Computed values

Within DFT (PBEsol), Fe2Rh5Si [Pbam] (remark: without LO-TO splitting) is found to have a highest phonon wavenumber at q = 0 (without LO–TO splitting) of 361 cm^-1.
monoclinic PbBi2Te2Se2 [P2/m, #10] (+3% uniaxial strain along [100]) was studied in hybrid DFT (HSE06), where its calculated minimum direct energy gap equals 0.842 eV.
rhombohedral Ag4CuCl5 [R3m, #160] (+2.4% biaxial strain in the (0001) plane) was studied in DFT (r2SCAN), where its direction-averaged hole mass mh (harmonic mean) equals 1.547 m_e, its strain energy equals 1.272 meV atom⁻¹ and its average of the two in-plane principal stresses (tension taken as positive) equals 0.441 GPa.
orthorhombic Cr2B3 [Cmcm, #63] was studied in RPA@PBEsol (remark: doubtful: it includes the strain energy of another functional's geometry), where its enthalpy of formation equals -0.4 eV per atom.
rhombohedral trizinc dinitride [R-3c, #167] was studied in hybrid DFT (HSE06) (remark: doubtful), where its calculated minimum direct energy gap equals 1.079 eV. In experiments on Zn3N2 (cubic anti-bixbyite, Ia-3), the optical gap is 1.35 eV (film, optical transmittance and reflectance).
Within DFT (PBEsol), CrV2MoO6 [R3] (-2.4% biaxial strain in the (0001) plane) is found to have a V/N of 9 Å^3/atom.
tetragonal Mg2AgAlTe4 [I-42m, #121] (-1% biaxial strain in the (100) plane) was studied in GW (G0W0@HSE06), where its calculated minimum direct energy gap equals 3.182 eV.
monoclinic C6H9TlF3NO [P21/c, #14] was studied in r2SCAN+D3(BJ) (remark: doubtful), where its electron effective mass m* equals 7.81 m_e.
Within DFT (r2SCAN), Cd5Hg2Se7 [R3m] is found to have an electron effective mass m* of 0.04 m_e.
Within DFT (r2SCAN), monoclinic Ag2HgSiSe2Te2 [Pm, #6] (-3.6% uniaxial strain along [001], other dimensions held) is found to have a strain energy of 7.979 meV atom⁻¹ and a uniaxial stress σ (positive in tension) of -2.456 GPa.
Zr2CoSi3 [P63/mmc] was studied in hybrid DFT (HSE06), where its bulk modulus B equals 178 GPa.
HgPb4S3Se2 [I4/mmm] was studied in hybrid DFT (HSE06), where its calculated minimum direct energy gap equals 1.372 eV.
MoNi2Si2 [I4/mmm] was studied in SevenNet-l3i5 (machine-learned potential), where its softest optical mode frequency at q = 0 (negative if unstable) equals -54.93 cm^-1.
Ta2Se5 [C2/c] was studied in DFT (r2SCAN), where its first-shell ⟨d⟩ at the Se site equals 2.600 Å.
trigonal LiSmPd2P2 [P-3m1, #164] (on the lattice of LiSmCu2P2) was studied in PBEsol+DMFT, where its largest long-lived d-shell local moment in the paramagnetic state equals 0.019 μB, its maximum short-time (τ = 0) d-shell moment equals 0.756 μB and its quasiparticle mass renormalisation equals 1.017.
triclinic C16H22Br6F2N2Sn [P-1, #2] was studied in vdW-DF2, where its calculated band-gap energy equals 1.4 eV. Measurements on C16H22Br6F2N2Sn (P-1) find an optical gap of 2.58 eV.
Within rev-vdW-DF2, orthorhombic copper metagermanate (+3% shear strain between [001] and [100]) is found to have a net spin moment of 0.2 μB per atom.
trigonal SrPbZn2O2S2 [P3m1, #156] (+1.2% uniaxial strain along [11-20]) was studied in r2SCAN+rVV10, where its optical absorption threshold at 10 per micron equals 3.380 eV, its R at 589 nm equals 19.41 %, its refractive index n (λ = 589 nm) equals 2.575, its optical extinction coefficient at a wavelength of 589 nm equals 0.000, its refractive index n (λ = 193 nm) equals 2.287 and its optical extinction coefficient at a wavelength of 193 nm equals 1.359.
Within DFT (LDA), orthorhombic Ta2SnSe4 [Imm2, #44] is found to have a calculated band-gap energy of 0.0 eV.
cubic LiLuNiGe [F-43m, #216] was studied in PBEsol+DMFT, where its largest long-lived d-shell local moment in the paramagnetic state equals 0.000 μB and its maximum short-time (τ = 0) d-shell moment equals 0.988 μB.
Within MACE-MPA-0 (machine-learned potential), Ti6Fe5Al [Immm] (at 4 GPa) is found to have a V/N of 13 Å^3/atom.
Within DFT (PBEsol), hexagonal Ti2MoCu6 [P6/mmm, #191] (at 4.5 GPa) is found to have a calculated band-gap energy of 0.0 eV.
tetragonal Y2Co4Si3P [P4mm, #99] (spins alternating (001) planes) was studied in SOGGA, where its V/N equals 14 Å^3/atom.
orthorhombic Sr2ZnPSb [Cmc21, #36] (at 4 GPa) was studied in hybrid DFT (HSE06), where its calculated minimum direct energy gap equals 0.865 eV and its optical transition energy (median) equals 3.875 eV.
tetragonal Ti2Ag3 [I4/mmm, #139] (at 10 GPa) was studied in hybrid DFT (HSE06), where its electronic density of states near the Fermi level (within about 0.2 eV) equals 0.411 states/eV per atom, its DOS spin polarization near EF equals -5.21 % and its maximum local spin moment equals 0.934 μB.
trigonal Si3GeSn2 [P3m1, #156] (-3% biaxial strain in the (0001) plane) was studied in hybrid DFT (HSE06), where its calculated band-gap energy equals 0.0 eV.
tetragonal chromium heminitride [P42/mnm, #136] was studied in PET-OMat-S (machine-learned potential), where its V/N equals 10 Å^3/atom. As measured, Cr2N (P-31m) has a volume of 9.97 Å³/atom (diffraction).
Within r2SCAN+rVV10, orthorhombic titanium(III) oxide chloride [Pmmn, #59] (-2.25% uniaxial strain along [010]) (remark: doubtful: the average over energy may be far from the value at the Fermi level itself, and can even change the other way) is found to have an electronic density of states near the Fermi level (within about 0.2 eV) of 0.508 states/eV per atom.
Within PET-MAD-S 1.6 (machine-learned potential), monoclinic AgAuCu4 [C2/m, #12] (-0.5% uniaxial strain along [010]) is found to have a V/N of 14 Å^3/atom.
Within PET-OMat-S (machine-learned potential), La2Zn2Cu [C2/m] is found to have an enthalpy of formation of -0.3 eV per atom.
YbNi2Ge2 [I4/mmm] (-1.5% uniaxial strain along [001]) was studied in DFT (r2SCAN), where its electronic density of states near the Fermi level (within about 0.2 eV) equals 0.584 states/eV per atom, its strain energy equals 1.319 meV atom⁻¹ and its uniaxial stress σ (positive in tension) equals -1.680 GPa.
hexagonal Hf3Zr3CoSb2 [P-62m, #189] was studied in SG4, where its softest optical mode frequency at q = 0 (negative if unstable) equals 89.64 cm^-1.